{"formula": "V3Ni20B6", "sg": "Fm-3m", "xc": "PBE", "unit-cell edge length a [Å]": 10.45}
{"formula": "Ga5Al2SbAs6", "sg": "R3m", "case": "at 6 GPa", "xc": "PBEsol", "unit-cell edge length a [Å]": 3.953, "c-axis length [Å]": 67.94, "theoretical density [g/cc]": 5.277, "mean nearest-neighbour (NN) spacing [Å]": 2.406, "minimum first-shell distance around As [Å]": 2.393, "longest As–neighbour distance in the first coordination sphere [Å]": 2.411}
{"formula": "SSe7Sn2Ti2", "sg": "P3m1", "case": "under uniaxial strain of +2.4% in the [11-20] direction", "xc": "rev-vdW-DF2", "unit-cell edge length a [Å]": 3.699, "theoretical density [g/cc]": 5.289, "minimum first-shell distance around Sn [Å]": 2.694, "longest Sn–neighbour distance in the first coordination sphere [Å]": 2.715, "mean transverse strain ε_trans [%]": -0.671}
{"formula": "BaCaGa4O8", "sg": "Imm2", "expt.": "a = 8.254, b = 9.208, c = 5.161 Å (293 K, diffraction, on the paper's own axes)", "xc": "PBEsol", "unit-cell edge length a [Å]": 8.194, "unit-cell edge length b [Å]": 9.158, "c-axis length [Å]": 5.161, "theoretical density [g/cc]": 5.011, "mean nearest-neighbour (NN) spacing [Å]": 1.947, "minimum first-shell distance around Ga [Å]": 1.844}
{"formula": "ReB4 (rhenium tetraboride)", "sg": "Immm", "case": "biaxially strained by +1.5% in the (010) plane", "xc": "PBE", "unit-cell edge length a [Å]": 3.039, "unit-cell edge length b [Å]": 4.905, "c-axis length [Å]": 5.767, "theoretical density [g/cc]": 8.864, "mean nearest-neighbour (NN) spacing [Å]": 1.872, "minimum first-shell distance around Re [Å]": 2.206}
{"formula": "NbO4Ta", "sg": "Pmmm", "case": "under uniaxial strain of +1% in the [010] direction", "xc": "r2SCAN", "unit-cell edge length a [Å]": 2.868, "unit-cell edge length b [Å]": 7.072, "c-axis length [Å]": 7.012, "theoretical density [g/cc]": 7.889, "mean nearest-neighbour (NN) spacing [Å]": 2.011, "minimum first-shell distance around Nb [Å]": 2.011}
{"formula": "TaW7", "sg": "C2/m", "case": "biaxially strained by -2.25% in the (001) plane", "xc": "PBEsol", "unit-cell edge length a [Å]": 10.27, "unit-cell edge length b [Å]": 8.755, "c-axis length [Å]": 2.804, "theoretical density [g/cc]": 19.62, "mean nearest-neighbour (NN) spacing [Å]": 2.674, "minimum first-shell distance around W [Å]": 2.667}
{"formula": "CWZr", "sg": "P3m1", "case": "biaxially strained by -2.25% in the (11-20) plane", "xc": "r2SCAN", "unit-cell edge length a [Å]": 3.100, "c-axis length [Å]": 4.955, "theoretical density [g/cc]": 11.34, "mean nearest-neighbour (NN) spacing [Å]": 2.155, "minimum first-shell distance around W [Å]": 2.114, "longest W–neighbour distance in the first coordination sphere [Å]": 2.152}
{"formula": "GaTe (gallium telluride)", "case": "2D form", "xc": "PBEsol", "unit-cell edge length a [Å]": 4.053, "mean nearest-neighbour (NN) spacing [Å]": 2.545, "vertical distance between the top and bottom atoms [Å]": 4.969, "minimum first-shell distance around Te [Å]": 2.663, "longest Te–neighbour distance in the first coordination sphere [Å]": 2.663}
{"formula": "Ge3Ni2Pd2Si", "sg": "Pm", "case": "biaxially strained by -2% in the (001) plane", "xc": "PBE", "unit-cell edge length a [Å]": 5.529, "unit-cell edge length b [Å]": 3.402, "c-axis length [Å]": 6.194, "theoretical density [g/cc]": 8.214, "mean nearest-neighbour (NN) spacing [Å]": 2.387, "minimum first-shell distance around Ni [Å]": 2.276}
{"formula": "Br8CdLi3Na3", "sg": "C2/m", "case": "biaxially strained by -1.5% in the (100) plane", "xc": "PBEsol", "unit-cell edge length a [Å]": 11.37, "unit-cell edge length b [Å]": 11.22, "c-axis length [Å]": 7.855, "theoretical density [g/cc]": 3.850, "mean nearest-neighbour (NN) spacing [Å]": 2.771, "minimum first-shell distance around Li [Å]": 2.727}
{"formula": "Ge6Nb5Ta5", "sg": "Cm", "xc": "PBEsol", "unit-cell edge length a [Å]": 9.355, "unit-cell edge length b [Å]": 9.361, "c-axis length [Å]": 7.587, "theoretical density [g/cc]": 11.45, "mean nearest-neighbour (NN) spacing [Å]": 2.620, "lattice parameter β (conventional cell) [degrees]": 128.0}
{"formula": "RuFe", "sg": "Cmmm", "xc": "PBE", "unit-cell edge length a [Å]": 2.854, "unit-cell edge length b [Å]": 4.375, "c-axis length [Å]": 4.231, "theoretical density [g/cc]": 9.863, "mean nearest-neighbour (NN) spacing [Å]": 2.552, "minimum first-shell distance around Fe [Å]": 2.552}
{"formula": "cubic barium ruthenate", "case": "at 4 gigapascals", "expt.": "BaRuO3 (Pm-3m) at ambient pressure: a = 4.006 Å (powder X-ray diffraction)", "xc": "PBEsol", "unit-cell edge length a [Å]": 3.944, "theoretical density [g/cc]": 7.753, "mean nearest-neighbour (NN) spacing [Å]": 2.135}
{"formula": "AgCu6In5", "sg": "P3m1", "case": "at 2 gigapascals", "xc": "r2SCAN", "unit-cell edge length a [Å]": 3.053, "c-axis length [Å]": 25.68, "theoretical density [g/cc]": 8.519, "mean nearest-neighbour (NN) spacing [Å]": 2.608, "minimum first-shell distance around Ag [Å]": 2.657, "longest Ag–neighbour distance in the first coordination sphere [Å]": 3.053}
{"formula": "Ge2HfNbO8", "sg": "P-4m2", "xc": "PBE", "unit-cell edge length a [Å]": 3.489, "c-axis length [Å]": 10.78, "theoretical density [g/cc]": 6.894, "mean nearest-neighbour (NN) spacing [Å]": 1.955, "minimum first-shell distance around Hf [Å]": 1.996, "longest Hf–neighbour distance in the first coordination sphere [Å]": 1.996}
{"formula": "CaIn2", "sg": "P63/mmc", "case": "biaxially strained by -1.2% in the (0001) plane", "expt.": "unstrained CaIn2 (CaIn2 type, P63/mmc): a = 4.9, c = 7.75 Å", "xc": "r2SCAN", "unit-cell edge length a [Å]": 4.844, "c-axis length [Å]": 7.856, "theoretical density [g/cc]": 5.611, "mean nearest-neighbour (NN) spacing [Å]": 3.006, "minimum first-shell distance around Ca [Å]": 3.209, "longest Ca–neighbour distance in the first coordination sphere [Å]": 3.928}
{"formula": "BaSrZr2O6", "sg": "P4/mmm", "case": "at 6 GPa", "xc": "LDA", "unit-cell edge length a [Å]": 4.088, "c-axis length [Å]": 8.174, "theoretical density [g/cc]": 6.119, "mean nearest-neighbour (NN) spacing [Å]": 2.204, "minimum first-shell distance around Zr [Å]": 2.018, "longest Zr–neighbour distance in the first coordination sphere [Å]": 2.069}
{"formula": "BCr3Sb", "sg": "Cmcm", "xc": "PBE", "unit-cell edge length a [Å]": 3.027, "unit-cell edge length b [Å]": 10.96, "c-axis length [Å]": 8.018}
{"formula": "GeO6Si2", "sg": "C222", "case": "under uniaxial strain of +3% in the [010] direction", "xc": "PBEsol", "unit-cell edge length a [Å]": 5.127, "unit-cell edge length b [Å]": 9.316, "c-axis length [Å]": 5.573, "theoretical density [g/cc]": 2.805, "mean nearest-neighbour (NN) spacing [Å]": 1.632, "minimum first-shell distance around Ge [Å]": 1.737}
{"formula": "Al6P2As3Sb", "sg": "Cm", "case": "+0.8% uniaxial strain along [001]", "xc": "PBE", "unit-cell edge length a [Å]": 6.994, "unit-cell edge length b [Å]": 12.11, "c-axis length [Å]": 6.703, "theoretical density [g/cc]": 3.335, "mean nearest-neighbour (NN) spacing [Å]": 2.451, "minimum first-shell distance around P [Å]": 2.411}
{"formula": "Fe2Co3Pt", "sg": "Cmmm", "case": "-2% uniaxial strain along [001]", "xc": "PBEsol", "unit-cell edge length a [Å]": 4.136, "unit-cell edge length b [Å]": 12.26, "c-axis length [Å]": 2.750, "theoretical density [g/cc]": 11.52, "mean nearest-neighbour (NN) spacing [Å]": 2.407, "minimum first-shell distance around Pt [Å]": 2.483}
{"formula": "Ca2CoO3F", "sg": "Cmme", "xc": "PBE+U", "unit-cell edge length a [Å]": 5.281, "unit-cell edge length b [Å]": 5.377, "c-axis length [Å]": 12.45}
{"formula": "CdS2Sn", "sg": "P4mm", "case": "at 1 gigapascals", "xc": "rev-vdW-DF2", "unit-cell edge length a [Å]": 5.000, "c-axis length [Å]": 3.744, "theoretical density [g/cc]": 5.239, "mean nearest-neighbour (NN) spacing [Å]": 2.642}